Simulation summary

## cubic TiPd5 [F-43m]
DFT (PBE) results
computed band gap: 0.00 eV

## NaCrSe2 [R-3m], +3% biaxial strain in the (0001) plane
DFT (r2SCAN) results
volume: 21.4 Å³ per atom
experiment: unstrained NaCrSe2 (R-3m): volume = 20.34 Å³/atom (4 K, diffraction)

## cubic Pb2HfZrO6 [Fm-3m]
DFT (PBEsol) results
volume: 14.0 Å³ per atom

## tetragonal Ge3C [P-4m2]
DFT (PBEsol) results
density of states within about 0.2 eV of the Fermi level: 0.124 states/eV per atom